First-principles data

We ran PBE on a (110) film of AgCuNiSn (about 9 Å thick, with In for the outermost Sn) and found that its electron work function is 4.4 eV.
We ran PBE on the tetragonal ordered Zr0.2Ti0.8N (001) surface (space group I4/m) (film 4.3 angstroms in thickness) and found that its electron work function is 2.5 eV.
We ran PBE on the tetragonal AgFeAs (001) surface (space group P4/nmm) (film 6.0 angstroms in thickness) (remark: doubtful) and found that its electron work function is 3.6 eV.
We ran PBEsol+SOC on the (0001) surface of trigonal Te (space group P3121) (10.0 Å film) and found that its electron work function is 4.6 eV. As measured, Te (P3121) has a work function of 4.95 eV.